First-principles data

With r2SCAN, we obtain for ScNi (space group Pm-3m, cubic) a cell volume per atom of 15.6 A^3/atom. Experiment gives ScNi (Pm-3m) a volume of 15.94 Å³/atom (diffraction).
With r2SCAN, we obtain for ZnTi4N3 (space group P63/mmc) a cell volume per atom of 11.2 A^3/atom.
With the study of a defect (r2SCAN, against HSE06's band edges), we obtain for a silicon substitutional on phosphorus in SrSn(PO4)2 (space group C2/c, monoclinic) a ΔE_f of the defect at midgap under optimal growth conditions for its formation of 1.10 eV.
Calculations on BaIrIn2 (space group Cmcm, orthorhombic) with r2SCAN yield a theoretical density of 8.82 g cm⁻³, an energy relative to competing phases of -3 meV atom⁻¹, a cohesive energy (E_coh) of 3.98 eV per atom and a total DOS at the Fermi energy of 0.48 per eV per atom.
With r2SCAN+rVV10, we obtain for BaCa2Cl6 (space group P-31m, trigonal) a formation energy per atom of -2.83 eV per atom.
With HSEsol, we obtain for HfSe2S (space group P21/m, monoclinic) a formation energy per atom of -1.28 eV per atom.
With r2SCAN+rVV10, we obtain for PdGeTe4 (space group P2/m) a theoretical density of 7.45 g cm⁻³, an energy relative to competing phases of 22 meV atom⁻¹, a cohesive energy (E_coh) of 3.24 eV per atom and a total DOS at the Fermi energy of 0.42 per eV per atom.
With HSE06, we obtain for Zn3MoN4 (space group Pmn21, orthorhombic) a bulk modulus calculated with the HSE06 hybrid functional of 156 GPa, a HSE06 shear modulus G of 66 GPa and a modulus of elasticity (HSE06) of 175 GPa.